First-principles data

LiAlNb2Se4Cl3 in R3
functional: optB86b-vdW
density: 4.06 g/cm³
formation energy with respect to competing phases: 31 meV per atom
density of states at the Fermi level: 0.27 per eV per atom

monoclinic Ag₂CdSnSe₂S₂ in Pc, #7
functional: HSE
theoretical E_g: 1.30 eV

TlV8Se14S2 in Pm
functional: r²SCAN
remark: the magnetic order is undecided
largest local moment: 1.38 Bohr magnetons
magnetization: 0.17 T
modulus of the electron spin polarization P(E_F): 59 %
energy of the lowest non-ferromagnetic order relative to the ferromagnetic state: 1 meV per magnetic atom

NiBO3 in R-3
functional: r2SCAN+U
largest local moment: 1.62 Bohr magnetons
magnetization: 0.28 T
energy of the lowest non-ferromagnetic order relative to the ferromagnetic state: 17 meV per magnetic atom

argyrodite Cu₈SiS₆
functional: HSE
theoretical E_g: 1.89 eV
experiment: Cu8SiS6 (phase matching PDF 00-039-1198, Pmn21): band gap 1.84 eV (film, photoluminescence)

wollastonite (calcium metasilicate) in P1̄, #2
functional: an estimate of Ce³⁺'s light (r2SCAN+U ΔSCF and a learned potential's force constants)
estimated Stokes shift for trivalent cerium: 0.20 eV
predicted full width at half maximum of each of the two Ce³⁺ emission sub-bands at room temperature: 180 meV

hexagonal Ni₃Ga₂Ge in P6̄m2, #187
functional: r²SCAN
volume per atom: 13.8 Å³/atom

La3Co4Si2B2Br in Amm2
functional: GGA-PBEsol
shear elastic modulus: 40 GPa
Young's modulus: 105 GPa